DFT (PBEsol) predicts that a sheet of WTe2 has an electron affinity of 3.55 eV.
TPSS gives Rh₂NiCu₂ (#71) a density of states within about 0.2 eV of the Fermi level of 1.325 states/eV per atom.
Experimentally, LuTaO4 (P2/c) has a volume of 11.92 Å³/atom (diffraction). DFT (r2SCAN) predicts that lutetium tantalate (#113) has a volume of 12.8 Å³/atom.
DFT (PBE) gives RuPt2Ni (P4/mmm) (-1.2% uniaxial strain along [110]) a theoretical band gap of 0.00 eV.
r²SCAN+D4 gives HInO₂ (#31) a mean electron effective mass of 0.26 m_e.
LAK gives Sc₂InAl₃Cd₃O₁₂ (#8) (remark: doubtful) a hole mass (harmonic mean over directions) of 3.848 m_e.
SevenNet-0 (machine-learned potential) gives HfMoNi (#74) a bulk modulus of 176 GPa.
DFT (PBEsol) gives a two-dimensional crystal of boron antimonide (-1% biaxial strain in its plane) an ionization energy of 4.51 eV.